How well do first-principles methods describe BaZnPF (P4/nmm)?

### Lattice constant a
| source | value | notes |
|---|---|---|
| GGA-PBE | 4.171 Å | calculated |
| experiment | 4.156 Å | 293 K, diffraction |

### Lattice constant c
| source | value | notes |
|---|---|---|
| GGA-PBE | 9.519 Å | calculated |
| experiment | 9.457 Å | powder |

### Volume
| source | value | notes |
|---|---|---|
| HSE | 20.53 Å³/atom | calculated |
| SevenNet-0 (machine-learned potential) | 21.18 Å³/atom | calculated |
| PBEsol+D3(BJ) | 19.09 Å³/atom | calculated |
| PET-MAD-S 1.6+D3(BJ) (machine-learned potential) | 19.94 Å³/atom | calculated |
| AFQMC on the volume (with the RPA's size correction) | 20.23 Å³/atom | calculated |
| vdW-DF2 | 22.25 Å³/atom | calculated |
| r²SCAN | 20.36 Å³/atom | calculated |
| r2SCAN+rVV10 | 20.03 Å³/atom | calculated |
| LAK | 20.95 Å³/atom | calculated |
| GGA-PBE | 20.7 Å³/atom | calculated |
| HSE06+D3 | 19.51 Å³/atom | calculated |
| experiment | 20.42 Å³/atom | 293 K, diffraction |